* ordered Sr$_{0.25}$Ca$_{1.75}$Ni [P1]: PET-OMat-S (machine-learned potential) volume 29.4 Å³ per atom
* ZnMoO$_{4}$ (zinc molybdate), substitutional cadmium impurity at the zinc site in a sheet, 1 out of 6: HSE06 theoretical widest gap near the Fermi level 4.448 eV, theoretical gap between filled and empty levels 4.448 eV
* Nb$_{2}$W$_{3}$Mo$_{6}$(110) slab [C2/m], thickness t = 8.8 Å: LDA work function 4.17 eV
* NbIr$_{2}$Cu(100) slab [I4/mmm], thickness t = 7.9 Å: vdW-DF3-opt1 theoretical band gap 0.00 eV
* InBiS [C2/m], sheet, 2 layers: r²SCAN+D3(BJ)+SOC electron affinity 3.78 eV
* ZrSe2 [C2/m], Cl substituting for Se, 1 in 24: HSE06+D3(BJ) theoretical widest gap near the Fermi level 0.601 eV, theoretical gap between filled and empty levels 0.000 eV [expt.: undoped ZrSe2 (P-3m1): band gap = 1.18 eV]
* SiN$_{2}$ [Pa$\bar{3}$], substitutional chlorine impurity at the silicon site, 1 out of 16: AM05 net spin moment of the cell 0.997 μB, largest spin moment on one atom 0.271 μB
* BiO$_{2}$ (bismuth dioxide) [C2/c], (110) face, thickness t = 10.7 Å: PBEsol surface energy 0.94 J/m²
* LuTaO$_{4}$ (lutetium tantalate) [C2/m], substitutional sulfur impurity at the oxygen site (next to 1 Lu and 2 Ta), 1 out of 24: MACE-MPA-0 (machine-learned potential) substitution energy 4.41 eV
* ordered Ta$_{0.25}$Nb$_{0.75}$As$_{0.5}$P$_{0.5}$ [C2]: SevenNet-l3i5 (machine-learned potential) formation energy -0.82 eV per atom
* VFe2Pt2 [C2/m], (001) surface, 8.5 Å film: r2SCAN (remark: doubtful) theoretical band gap 0.00 eV
* RbHS (rubidium hydrosulfide) [P2$_{1}$/m], (010) face, thickness t = 15.1 Å: PBEsol+D3(BJ) ionization potential 4.47 eV
* TiMo$_{2}$SiC$_{4}$ [P3m1], neutral vacancy on the titanium sublattice, 32 atoms per supercell: HSE06 density of states within about 0.4 eV of the Fermi level 0.223 states/eV per atom
* ZnGa$_{2}$Se$_{4}$ (zinc gallium selenide) [P$\bar{4}$2m], substitutional germanium impurity at the gallium site, 1 out of 8: HSE06 (remark: doubtful) net spin moment of the cell 0.500 μB, largest spin moment on one atom 0.081 μB
* CoAsTe [P2$_{1}$3], substitutional selenium impurity at the arsenic site, 1 out of 16: MACE-MPA-0 (machine-learned potential) substitution energy -0.37 eV
* ordered Ba$_{0.5}$Sr$_{0.5}$GaAl [P4mm], neutral vacancy on the gallium sublattice (site 1 of 2), 24-atom cell, μ$_{i}$ = μ$_{i}$(pure element): HSE06 (remark: doubtful: it includes the strain energy of another functional's geometry) formation energy 2.13 eV
* CaMg$_{2}$Au$_{2}$ [I4/mmm], substitutional strontium impurity at the calcium site, 1 out of 5: r2SCAN lattice constant a 4.268 Å, lattice constant c 12.36 Å, mean distance from the doped site to its 8 nearest neighbours 3.351 Å, change in volume per atom 1.272 %
* ordered SrSi$_{0.5}$Ge$_{0.5}$H$_{6}$ [R$\bar{3}$m]: SCAN hole mass (harmonic mean over directions) 0.763 m_e
* Pt$_{3}$NiCuAl$_{7}$ [Amm2], neutral vacancy on the aluminum sublattice (site 3 of 5), 24 atoms per supercell: r2SCAN density of states within about 0.4 eV of the Fermi level 0.488 states/eV per atom
* PdCuGaO$_{4}$ [Imma], substitutional cobalt impurity at the palladium site, 1 out of 4: r²SCAN+rVV10 net spin moment of the cell 1 μB, largest spin moment on one atom 0.312 μB
* GeBiTe$_{3}$ [P$\bar{1}$], substitutional silicon impurity at the germanium site, 1 out of 6: PBEsol substitution energy 0.37 eV
* Li$_{2}$CoGeS$_{4}$ [Pc]: PBEsol largest spin moment on one atom 2.117 μB
* Y$_{2}$AgSn [P4/mmm]: optB88-vdW density of states within about 0.4 eV of the Fermi level 0.803 states/eV per atom, shear modulus (Hill average) 23.66 GPa, Young's modulus (Hill average) 63.12 GPa, elastic constant C11 97.40 GPa, elastic constant C12 36.17 GPa, elastic constant C13 56.16 GPa
* Gd$_{2}$CCl(11$\bar{2}$0) slab [R$\bar{3}$m], thickness t = 5.5 Å: r2SCAN density of states within about 0.2 eV of the Fermi level 0.229 states/eV per atom, spin polarisation near the Fermi level 99.99 %, largest spin moment on one atom 7.127 μB